DFT results

Q: What does revPBE give for RuIr (P4/mmm) (remark: without LO-TO splitting)?
A: The highest zone-center phonon is 166 cm⁻¹.

In experiments on AgInSe2 (I-42d), the volume is 27.27 Å³/atom (diffraction).
Task: estimate the SevenNet-l3i5 (machine-learned potential) result for chalcopyrite AgInSe₂.
Answer: volume 29.0 Å³ per atom

Task: estimate the LDA result for As1 Au1 Cl1 Tl1 (P3m1) (at a pressure of 3 GPa).
Answer: density of states within about 0.2 eV of the Fermi level 0.644 states/eV per atom

Q: What does PET-MAD-S 1.6 (machine-learned potential) give for Hf1 S6 Zr2 (P-3m1) (under biaxial strain of -2.4% in the (10-10) plane)?
A: The energy relative to the unstrained cell is 10.58 meV/atom and the mean in-plane stress, positive in tension is -3.802 GPa.

Task: estimate the PBE result for As1 Ba3 Bi1 (P6₃/mmc).
Answer: elastic constant C11 34.44 GPa, elastic constant C12 7.70 GPa, elastic constant C13 6.75 GPa, elastic constant C33 30.79 GPa and elastic constant C44 -15.59 GPa

Q: What does PBEsol give for a sheet of Ge2SSe?
A: The electron affinity is 3.37 eV.

Task: estimate the PBE+D3(BJ) result for Mo1 Se3 Y1 (P3m1).
Answer: formation energy -0.77 eV per atom

Q: What does r2SCAN give for Al3 Cu1 Ni1 Ru3 (Amm2) (under biaxial strain of -0.5% in the (001) plane)?
A: The density of states within about 0.2 eV of the Fermi level is 0.885 states/eV per atom.

Q: What does PET-OMAD-S (machine-learned potential) give for B2 Ga3 Sb5 (R3m)?
A: The formation energy is 0.21 eV per atom.

Task: estimate the PET-OMAD-S (machine-learned potential) result for O4 Si1 Sn1 (I-4).
Answer: volume 17.8 Å³ per atom

Task: estimate the PBE result for MgZnO2 (Pm).
Answer: electron effective mass 0.27 electron masses

Q: What does PBE give for PdCoOS (R3m) (+1% biaxial strain in the (11-20) plane)?
A: The mean Fermi velocity is 2.602 10⁵ m/s, the energy relative to the unstrained cell is 2.647 meV/atom and the mean in-plane stress, positive in tension is 3.114 GPa.

Q: What does LDA give for Hf2 N4 Si1 (Pm)?
A: The mean distance from the Hf site to its 4 nearest neighbours is 2.010 Å.

Task: estimate the CHGNet 0.3.0 (machine-learned potential) result for Nb1 O4 V1 (Cmmm) (uniaxial strain ∥ [100]: -1%).
Answer: energy relative to the unstrained cell 1.050 meV/atom and uniaxial stress, positive in tension -2.893 GPa

Task: estimate the PBE result for Re6CdGeC2 (P4/mmm).
Answer: density of states within about 0.2 eV of the Fermi level 0.914 states/eV per atom

In the lab, HfO2 (monoclinic, P21/c) at ambient pressure shows a smallest direct gap of 5.61 eV (powder, 300 K, diffuse reflectance).
Q: What does HSE06@PBE give for monoclinic HfO₂ (at a pressure of 3 GPa)?
A: The calculated smallest direct gap is 6.045 eV.

Task: estimate the MACE-MPA-0 (machine-learned potential) result for Ge1 La2 O7 Si1 (Cm).
Answer: volume 15.6 Å³ per atom

Q: What does PBEsol give for epsilon-TaN (P-62m) (uniaxial strain ∥ [0001]: -1.6%)?
A: The density of states within about 0.2 eV of the Fermi level is 0.094 states/eV per atom, the energy relative to the unstrained cell is 6.065 meV/atom and the uniaxial stress, positive in tension is -10.69 GPa.

Q: What does PBE give for RuPdGe2 (P21) (+2.4% biaxial strain in the (001) plane)?
A: The volume is 15.4 Å³ per atom.

Q: What does PBEsol give for In1 N8 Sc1 Y6 (C2/m) (under biaxial strain of +2% in the (001) plane)?
A: The longest distance from Sc to its first shell of neighbours is 2.358 Å and the strain normal to the (001) plane is -1.114 %.

In experiments on unstrained Si3N4 (γ, spinel, Fd-3m), the band gap is 5.05 eV.
Q: What does GFN1-xTB (tight binding) give for spinel Si₃N₄ (under biaxial strain of -1.2% in the (001) plane)?
A: The calculated band gap is 4.52 eV.

As measured, O4 Ru1 (C2/c) has a density of 3.29 g/cm³ (monoclinic, relative density).
Q: What does r2SCAN+D3(BJ) give for O4 Ru1 (C2/c)?
A: The lattice constant a is 9.143 Å, the lattice constant b is 4.307 Å, the lattice constant c is 8.271 Å, the density is 3.767 g/cm³ and the β of the conventional cell is 116.7 °.

Task: estimate the optB88-vdW result for Nb3CrN4 (Imm2) (at 6 GPa).
Answer: density of states at the Fermi level 0.351 states/eV per atom

Q: What does PBEsol give for As1 Cd1 P1 Ti1 (R3m)?
A: The lowest optical phonon at the zone centre (negative if imaginary) is 48.80 cm⁻¹.

Q: What does PBEsol give for cubic ZnS (under biaxial strain of +1% in the (001) plane)?
A: The lowest optical phonon at the zone centre (negative if imaginary) is 276.2 cm⁻¹.

Task: estimate the HSEsol result for ScGa2Al3N6 (P3m1).
Answer: calculated band gap 3.56 eV

Q: What does PBEsol give for Al1 As6 Ga5 (Pm)?
A: The volume is 22.8 Å³ per atom.

Task: estimate the PBEsol result for In1 Ni2 O6 P1 (R3).
Answer: formation energy -1.34 eV per atom

Q: What does r2SCAN+D3(BJ) give for B1 In1 N2 (P-4m2)?
A: The volume is 9.9 Å³ per atom.

Q: What does PBE+D3(BJ) give for Al2 Cu1 O6 Si1 (P-3m1)?
A: The density is 3.926 g/cm³, the mean distance to the nearest neighbour is 1.812 Å, the lattice constant a is 2.899 Å, the lattice constant c is 14.04 Å and the mean distance from the Cu site to its 6 nearest neighbours is 2.054 Å.

Task: estimate the PBE+D3(BJ) result for Se3 Te1 W2 (P-3m1) (P-3m1 ordering, 24% unlike pairs).
Answer: density 9.695 g/cm³, mean distance to the nearest neighbour 2.571 Å, lattice constant a 3.333 Å and lattice constant c 26.07 Å

Q: What does r2SCAN give for Ge1 O4 Ti1 (F-43m) (remark: doubtful)?
A: The hole mass (harmonic mean over directions) is 2.289 m_e.